First-principles data

Crystal  Symmetry  System  Theory  Remark  Result  measured
Ga3In2Bi5  I-4m2  -  PET-OMAD-S (machine-learned potential)  -  bulk elastic modulus 37 GPa  -
NaLi2AgI4  I-42m, no. 121  -  WC  -  mean atomic volume 35 Å³/atom  -
CuAg3Si2Se6  P1, no. 1  -  DFT (LDA)  -  mean atomic volume 22 Å³/atom  -
CdAlSiN3  P21, no. 4  under biaxial strain of +3% in the (100) plane  HSEsol  without LO-TO splitting  maximum zone-center phonon frequency (no LO-TO splitting) 890 cm-1  -
CrFe4Co  F-43m, no. 216  -  DFT-PBEsol  doubtful  bulk elastic modulus 194 GPa  -
roquesite (copper indium disulfide)  -  under biaxial strain of +3% in the (001) plane  DFT-HSE06  -  computed VBM–CBM gap 1.1 eV  unstrained CuInS2 (I-42d): band gap 1.5 eV (optical absorption and thermoreflectance)
YCoIn2  Cmcm, no. 63  -  DFT-PBEsol  -  transverse elastic wave velocity in the polycrystal 2.120 km/s; elastic Debye temperature θD 261.2 K  -
FePt2Ni  P4/mmm, no. 123  -  EAM (force field)  without LO-TO splitting  maximum zone-center phonon frequency (no LO-TO splitting) 240 cm-1  -
BaZnAsH  P4/nmm, no. 129  -  DFT-PBEsol  -  stiffness matrix element C33 52.43 GPa; stiffness matrix element C44 30.83 GPa; νH 0.255; speed of sound (longitudinal, polycrystalline) 3.834 km/s; transverse elastic wave velocity in the polycrystal 2.198 km/s; elastic Debye temperature θD 266.3 K  -
WNb2Mo3  Cmmm, no. 65  -  DFT-PBEsol  -  electron-phonon resistivity at 300 K 5 μΩ·cm  -
Cs5AuO2Se  P4/mmm, no. 123  at the lattice parameters of Cs5AuO2Te  GW (G₀W₀@HSE06)  -  computed smallest direct gap 2.503 eV  -
TeS  P1, no. 1  -  DFT-HSE06  -  computed smallest direct gap 1.339 eV  -